Formula & Symmetry & System & Functional & Result & expt. \\
\hline
quaternary Heusler AlCoFeTa & - & - & r2SCAN meta-GGA & bulk modulus K 194 GPa & - \\
VTaO$_{5}$ & No. 85 & - & r2SCAN meta-GGA & D$_{calc}$ 5.70 g/cm3; energy relative to competing phases 26 meV atom⁻¹; cohesive energy (E$_{coh}$) 6.64 eV atom⁻¹ & - \\
xenotime YPO$_{4}$ & - & - & r2SCAN+rVV10 & net spin moment 0.00 μ_B/atom & - \\
CoLu & No. 141 & - & r2SCAN meta-GGA & spin polarisation of the current along its most favourable direction 36 %; largest altermagnetic band splitting 0.61 eV; mean altermagnetic band splitting 0.104 eV; altermagnetic (AM) stabilisation energy ΔE = min(E$_{non}$-AM) − min(E$_{AM}$) 17.4 meV per magnetic atom & - \\
TiAl$_{2}$S$_{4}$ & No. 227 & - & r2SCAN+rVV10 & D$_{calc}$ 2.89 g/cm3; energy relative to competing phases 170 meV atom⁻¹; cohesive energy (E$_{coh}$) 4.75 eV atom⁻¹; total density of states (TDOS) at E$_{F}$ 0.11 per eV per atom & - \\
NiGa & P213 & (201) surface, no spin & DFT (PBEsol) & specific surface energy 1.69 J/m² & - \\
tetragonal Mn$_{2}$MgO$_{4}$ & - & - & r2SCAN+U & volume per atom 10.9 Å3/atom & volume 10.88 Å³/atom (diffraction) \\
WBe2C2 & P63/mmc & - & r2SCAN meta-GGA & shear modulus 267 GPa; modulus of elasticity in tension 614 GPa & - \\
Fe$_{12}$LaKO$_{20}$ & No. 196 & - & r2SCAN+U, by a search for non-collinear orders & total magnetic moment allowing for noncollinear order 0.00 μB per formula unit & - \\
Hf$_{3}$CrN$_{5}$ & No. 11 & - & r2SCAN meta-GGA & D$_{calc}$ 10.02 g/cm3; energy relative to competing phases 95 meV atom⁻¹; cohesive energy (E$_{coh}$) 6.72 eV atom⁻¹ & - \\
Mg$_{2}$Sr$_{2}$SiN$_{4}$ & No. 2 & - & r2SCAN meta-GGA & D$_{calc}$ 3.89 g/cm3; cohesive energy (E$_{coh}$) 4.42 eV atom⁻¹ & - \\
Ti$_{2}$In$_{3}$N$_{5}$ & No. 1 & - & r2SCAN meta-GGA & net spin moment 0.00 μ_B/atom & - \\
TaMn$_{2}$Sr$_{2}$Ba$_{2}$SbO$_{11}$F & No. 80 & - & r2SCAN meta-GGA & largest altermagnetic band splitting 0.58 eV; mean altermagnetic band splitting 0.114 eV; altermagnetic (AM) stabilisation energy ΔE = min(E$_{non}$-AM) − min(E$_{AM}$) 3.9 meV per magnetic atom & - \\
InSe & No. 12 & - & r2SCAN+rVV10 & bulk modulus K 26 GPa & InSe (γ, R3m): bulk modulus 24 GPa (single crystal, single-crystal XRD) \\
PtPdNi$_{6}$ & No. 225 & double counting: fixed, bands: r2scan, kelvin: 600 & r2SCAN+DMFT at 600 K with a fixed double counting, paramagnetic & band gap of the paramagnetic state from DMFT 0.0 eV; largest long-time local moment (z component, paramagnetic DMFT) 0.31 Bohr magnetons; maximum root-mean-square z component of the instantaneous local moment in DMFT 1.03 Bohr magnetons & - \\
Na2Ni3TiO6 & C2/m & - & r2SCAN meta-GGA & D$_{calc}$ 5.20 g/cm3; energy relative to competing phases 48 meV atom⁻¹; cohesive energy (E$_{coh}$) 5.02 eV atom⁻¹ & - \\
HgCa$_{2}$Sr$_{3}$O$_{6}$ & No. 12 & spin polarisation off & r2SCAN meta-GGA & D$_{calc}$ 5.72 g/cm3; cohesive energy (E$_{coh}$) 4.85 eV atom⁻¹ & - \\
NiBi$_{2}$O$_{5}$ & No. 1 & - & r2SCAN+U+rVV10 & D$_{calc}$ 9.18 g/cm3; energy relative to competing phases 34 meV atom⁻¹ & - \\
In$_{2}$Ge$_{3}$N$_{4}$ & No. 11 & - & r2SCAN meta-GGA & D$_{calc}$ 5.77 g/cm3; energy relative to competing phases 134 meV atom⁻¹; cohesive energy (E$_{coh}$) 3.95 eV atom⁻¹; total density of states (TDOS) at E$_{F}$ 0.09 per eV per atom & - \\
U$_{3}$N$_{5}$ & No. 14 & - & r2SCAN meta-GGA & enthalpy of formation -1.66 eV atom⁻¹ & - \\
V$_{9}$Ti$_{3}$MgO$_{16}$ & No. 166 & - & r2SCAN+U & enthalpy of formation -2.58 eV atom⁻¹ & - \\
Rh$_{2}$NiO$_{4}$ & No. 74 & - & r2SCAN+U & bulk modulus K 192 GPa & - \\
In$_{3}$CaGe$_{4}$ & No. 156 & - & r2SCAN meta-GGA & volume per atom 25.0 Å3/atom & - \\
CoGe7 & R-3m & - & r2SCAN meta-GGA & enthalpy of formation 0.01 eV atom⁻¹ & - \\
TmFe4Al8 & I4/mmm & - & r2SCAN meta-GGA & volume per atom 14.4 Å3/atom & - \\
AuMn$_{3}$Zr$_{2}$ & No. 194 & - & r2SCAN meta-GGA & enthalpy of formation -0.31 eV atom⁻¹ & - \\
SiTe$_{2}$Se$_{2}$ & No. 1 & - & r2SCAN+rVV10 & net spin moment 0.00 μ_B/atom & - \\
(201)-oriented BaSbAs$_{2}$ surface & No. 12 & - & r2SCAN+rVV10 & E$_{vac}$ − E$_{F}$ 3.91 eV & - \\
VCr$_{3}$Mg$_{2}$S$_{8}$ & No. 166 & - & r2SCAN meta-GGA & calculated VBM–CBM gap 0.34 eV & - \\
VFeO$_{4}$ & No. 113 & - & r2SCAN+U & site magnetic moment (max.) 3.92 Bohr magnetons; magnetisation μ$_{0M}$ 0.00 T; energy of the lowest non-ferromagnetic order relative to the ferromagnetic state -74 meV per magnetic atom & VFeO4 (P-1): ordered moment 4.51 μB (for Fe, the largest of three sites, along the ellipse's major axis, at 2 K, by neutron diffraction) \\
(101)-oriented GeTeSe surface & No. 11 & - & r2SCAN+rVV10 & specific surface energy 0.32 J/m² & - \\
MoBiO$_{3}$ & No. 161 & - & r2SCAN+U & bulk modulus K 119 GPa & - \\